Simulation summary

According to r2SCAN meta-GGA, PtY3N (Cmcm, orthorhombic) has a volume of 21 Å³/atom.
At the r²SCAN+U+rVV10 level, VCs2Br2Cl4 (I4/mmm, tetragonal) shows a volume of 30 Å³/atom.
At the r2SCAN meta-GGA level, AlGa2Ca8 (Immm, orthorhombic) shows a volume of 30 Å³/atom.
According to r2SCAN meta-GGA, GaCs2P3O10 (P21/c, monoclinic) has a volume of 17 Å³/atom.
According to r2SCAN meta-GGA, Cu2Cr3TaS8 (Pm) has a volume of 18 Å³/atom.
According to r2SCAN meta-GGA, Tm2Na2B2TeO10 (P21/c, monoclinic) has a volume of 12 Å³/atom. Measurements on it find a volume of 11.82 Å³/atom (293 K, diffraction).
According to r2SCAN meta-GGA, TiPO4F (C2/c, monoclinic) has a volume of 12 Å³/atom.
According to r2SCAN meta-GGA, HfFe6Si6 (P6/mmm) has a volume of 12 Å³/atom.